ScNiAl2 (Cmcm)
functional: DFT-r2SCAN
number of electrons in occupied 3d states per Sc atom: 1.9
Sc 3d-band center vs. E_F (occupied states): -1.91 eV
number of electrons in occupied 3d states per Ni atom: 8.9
Ni 3d-band center vs. E_F (occupied states): -2.29 eV
number of electrons in occupied 3p states per Al atom: 2.4
Al 3p-band center vs. E_F (occupied states): -3.09 eV

copper silicide (Cu₃Si) (Fm3̄m, no. 225)
functional: DFT-r2SCAN
number of electrons in occupied 3d states per Cu atom: 9.7
Cu 3d-band center vs. E_F (occupied states): -3.84 eV
number of electrons in occupied 3p states per Si atom: 3.6
Si 3p-band center vs. E_F (occupied states): -4.66 eV

B3 Ba1 Cs1 H12 (P2₁2₁2, no. 18)
functional: DFT-r2SCAN
E(VB) − E(VB−1): 0.00 eV

potassium sodium magnesium telluride (KNaMgTe₂) (I4̄m2, no. 119)
functional: r2SCAN+rVV10
E_hull: 65 meV per atom
cohesive energy of the solid: 2.87 eV/atom
mass density: 3.42 g/cm^3
formation energy per atom including spin-orbit coupling: -1.087 eV/atom

monoclinic V₆C₅ (C2/m, no. 12)
functional: DFT-r2SCAN
mean atomic volume: 9.7 A^3/atom
expt.: V6C5 (P3112): volume 9.79 Å³/atom (diffraction)

Cs1 Ga1 H1 O10 P3 (P2/c, no. 13)
functional: DFT-r2SCAN
bulk modulus B_0: 48 GPa

Zr-V-Al compound ZrV₂Al₄ (I4/mmm, no. 139)
functional: DFT-r2SCAN
shear modulus: 98.8 GPa
elastic modulus (E): 233 GPa
Poisson's ratio ν: 0.18
mass density: 4.46 g/cm^3
incompressibility K: 121 GPa
universal anisotropy factor A_U: 0.24

lanthanum magnesium iridium phosphide (La₂MgIr₄P₃) (P4̄m2, no. 115)
functional: DFT-r2SCAN
spectral reflectance R(λ) at 450 nm: 47 %
spectral reflectance R(λ) at 550 nm: 46 %
spectral reflectance R(λ) at 633 nm: 44 %
spectral reflectance R(λ) at 650 nm: 44 %

uranium molybdenum oxide (UMo₂O₈) (Pban, no. 50)
functional: r2SCAN+U shifted to the HSE06 gap
theoretical absorption onset energy minus bandgap: 0.14 eV
lowest photon energy with direct absorption coefficient α_dir ≥ 10 μm⁻¹: 1.39 eV
α at 589 nm (direct transitions only): 24 per μm
photovoltaic efficiency limit of a 0.5 μm film from direct optical transitions: 29.2 %

Fe-Co compound Fe₁₅Co (Pm3̄m, no. 221)
functional: DFT-r2SCAN
shortest Fe–Co distance: 2.45 angstrom
shortest Fe–Fe bond length: 2.47 angstrom

Fr4 Po1 S1 (P4/mmm, no. 123)
functional: r2SCAN+rVV10
effective mass of electrons: 0.27 m₀

magnesium manganese selenide (MgMn₂Se₃) (Immm, no. 71)
functional: DFT-r2SCAN
bulk modulus B_0: 70 GPa

O4 Pb1 Te1 (C2/c, no. 15)
functional: DFT-r2SCAN
second-order elastic constant C11: 212 GPa
second-order elastic constant C12: 45.8 GPa
second-order elastic constant C13: 65.5 GPa
second-order elastic constant C22: 172 GPa
second-order elastic constant C23: 72.0 GPa
second-order elastic constant C33: 151 GPa

Cs2NaSmF6 (Fm-3m)
functional: DFT-r2SCAN
effective mass of electrons: 0.47 m₀

strontium bismuth oxide (Sr₃BiO₆) (R3̄, no. 148)
functional: DFT-r2SCAN
bulk modulus B_0: 84 GPa

lead gallium fluoride (PbGaF₅) (I4/m, no. 87)
functional: DFT-r2SCAN
dE_g/dP: 10.5 meV/GPa
theoretical ∂E_g/∂(ln V): -0.63 eV
theoretical logarithmic volume derivative of the minimum direct bandgap: -0.84 eV
incompressibility K: 59.5 GPa